First-principles data

* GaB3SbP3 (R3m, #160): DFT-PBEsol volume 15.0 Å³/atom
* tetragonal BaTiO3 (P4mm): BLYP (remark: doubtful: it relaxed to a cell whose proportions differ from the given one's by over 8%) volume 14.5 Å³/atom [measured: volume 12.86 Å³/atom (diffraction)]